Computed values

* Zn2ScTe3H in P-6m2, #187: SevenNet-l3i5 (machine-learned potential) average volume per atom 21.2 Å3/atom
* ordered Si0.5Ge0.5 in Cm, #8: DFT (PBE) average volume per atom 22.1 Å3/atom
* AlGaP2 in P-4m2: r2SCAN meta-GGA average volume per atom 20.6 Å3/atom
* ordered Sn0.5Ge0.25Si0.25O2 in Imm2, #44: rigid-ion Morse (force field) average volume per atom 10.4 Å3/atom
* Ni3Al4 in C2/m: EAM (force field) average volume per atom 13.9 Å3/atom
* SnIn in I-4m2, #119: DFT-LDA average volume per atom 25.7 Å3/atom
* ZnCeSbO in P4/nmm, #129: PET-OMat-S (machine-learned potential) average volume per atom 20.6 Å3/atom
* Ta3Ge2Si4 in C222, #21: optB88-vdW average volume per atom 15.5 Å3/atom
* HfWO4 in P-421m, #113: DFT (PBE) average volume per atom 12.2 Å3/atom
* ordered Sb2Se0.5S2.5 in Cm, #8: PET-OMAD-S+D3(BJ) (machine-learned potential) average volume per atom 22.8 Å3/atom
* ordered Li2Si0.5Ge0.5O3 in Cm, #8: DFT (PBEsol) average volume per atom 10.2 Å3/atom
* Sn2Li5 in R-3m, #166: MACE-MPA-0 (machine-learned potential) average volume per atom 18.1 Å3/atom [experimental value: volume 18.37 Å³/atom (diffraction)]
* GeF2 in P41212, #92: r²SCAN+rVV10 average volume per atom 15.6 Å3/atom [experimental value: GeF2 (P212121): volume 16.73 Å³/atom (diffraction)]
* alpha′-CoFe: EAM (force field) average volume per atom 11.4 Å3/atom [experimental value: volume 11.66 Å³/atom (diffraction)]
* TiTaO4 in Cmmm, #65: MACE-MPA-0 (machine-learned potential) average volume per atom 11.4 Å3/atom
* Zr2ScC3 in I4/mmm, #139: PET-OMAD-S (machine-learned potential) average volume per atom 12.6 Å3/atom
* CeGa2Al2 in I4/mmm: PET-OMat-S (machine-learned potential) average volume per atom 19.8 Å3/atom
* CuTe2Br in P21/c, #14: DFT (PBE) average volume per atom 31.9 Å3/atom [experimental value: volume 28.44 Å³/atom (diffraction)]
* NbTa2N3 in P-62c, #190: DFT (PBEsol) average volume per atom 11.2 Å3/atom
* VNb2CN2 in I4/mmm, #139: DFT (PBEsol) average volume per atom 10.1 Å3/atom
* Ag2KSbTe4 in I-42m, #121: SevenNet-l3i5 (machine-learned potential) average volume per atom 36.8 Å3/atom
* Be2Br3Cl in Cm: PBE+D3(BJ) average volume per atom 25.4 Å3/atom
* ordered HfSi0.5Ge0.5O4 in C222, #21: SevenNet-l3i5 (machine-learned potential) average volume per atom 12.0 Å3/atom
* VNb5N6 in P-6, #174: DFT (PBEsol) average volume per atom 10.9 Å3/atom